Simulation summary

Crystal & Space group & System & lab value & Functional & Result \\
\hline
gadolinium tantalate & #13 & - & a = 5.17 Å (on the paper's own axes) & PBEsol & lattice parameter a 5.155 Å; lattice constant b 5.476 Å; lattice constant c 5.336 Å; mass density 8.933 g/cm^3; mean distance to the closest neighbouring atom 1.986 Å; lattice parameter β (conventional cell) 96.99 degrees \\
RhAu8 & I4/mmm & (001) surface, 4.1 Å film & - & PBEsol & calculated VBM–CBM gap 0.00 eV \\